Computed values

Ba₃In₂P₄ (#15) | HSE06 with spin-orbit coupling | excess of the least direct gap over the band gap by HSE06 with spin-orbit coupling: 0.00 eV | narrowing of HSE06's band gap by spin-orbit coupling: 0.01 eV
hexagonal Rb₃Bi(10-10) (#194) | r²SCAN+rVV10 | surface energy: 0.2 J/m²
Ca₄CrN₄ (#62) | r²SCAN | bulk modulus: 69 GPa
kesterite Cu₂HgSnSe₄, face: (0 0 1) | r²SCAN+rVV10 | mean surface energy of the equilibrium shape: 0.51 J/m² | share of the equilibrium shape on its main form of face: 39 % | flatness of the equilibrium shape: 1 | elongation of the equilibrium shape: 1.05 | sphericity of the equilibrium shape: 0.96 | formation energy of a 5 nm particle: -0.219 eV per atom
Lu₂CH₂ (#164) | r²SCAN | energy of formation: -0.7 eV per atom
CaWF₆ (#148) | r²SCAN+U | density: 4.23 g/cm³ | energy above competing phases: -40 meV/atom
rocksalt CaO, NM calculation | r²SCAN+U+rVV10 | density: 3.41 g/cm³ [observed: CaO (cubic, Fm-3m): density = 3.34 g/cm³ (298 K)]
NbSeOF₇(210) (#62) | r²SCAN+rVV10 | surface energy: 0.2 J/m²
Tm₇Ta₈VC₁₆ (#2), NM calculation | r²SCAN | energy of formation: -0.7 eV per atom
tetragonal LaVO₄ (#141) | HSE06 | computed band gap: 4.6 eV [observed: LaVO4 (monoclinic monazite, P21/c): band gap = 3.5 eV (powder)]
Sm₃Pd₂Ge₃ (#63) | r²SCAN | shear modulus: 50 GPa | Young's modulus: 126 GPa
wurtzite-stannite Cu2HgGeS4 (Pmn21) | r²SCAN+rVV10 | bulk modulus: 79 GPa
CaCuSi₃ (#65) | r²SCAN | energy of formation: -0.3 eV per atom
Mg₄RhAg₃ (#123) | r²SCAN+rVV10 | density: 6.43 g/cm³ | energy above competing phases: 1 meV/atom | cohesive energy: 3.10 eV/atom | states at Fermi level: 0.27 per eV per atom
BaIr₃Ge₂ (#191) | r²SCAN | net moment: 0.0 μB per atom
BiNiSe(201) (#198), NM calculation | RPBE | surface energy: 0.3 J/m²
ErIrP (#62) | PBEsol | density: 13.31 g/cm³ | energy above competing phases: 6 meV/atom | states at Fermi level: 0.46 per eV per atom
Ag2SnTeS2 (Pna21), no spin | r²SCAN+rVV10 | density: 5.56 g/cm³ | cohesive energy: 3.31 eV/atom
Ba₂Sb₃ (#14) | r²SCAN | electronic permittivity by r2SCAN: 15.36
MgCdSe₂ (#115) | r²SCAN+rVV10 | share of the equilibrium shape on {001}: 3.7 %
La₈Ir₂₄ZnGa₁₅(110) (#35) | r²SCAN | surface energy: 1.6 J/m²
NaHf₃Te₆ (#12) | r²SCAN+rVV10 | bulk modulus: 25 GPa
TiRhGe (#46) | r²SCAN | elongation of the equilibrium shape: 1.02 | flatness of the equilibrium shape: 1.05 | share of the equilibrium shape on its main form of face: 34.4 % | mean surface energy of the equilibrium shape: 1.75 J/m² | formation energy of a 5 nm particle: -0.628 eV per atom | sphericity of the equilibrium shape: 0.95
Ba₄Mo₃O₁₀ (#64), NM calculation | HSE06 | energy of formation: -2.3 eV per atom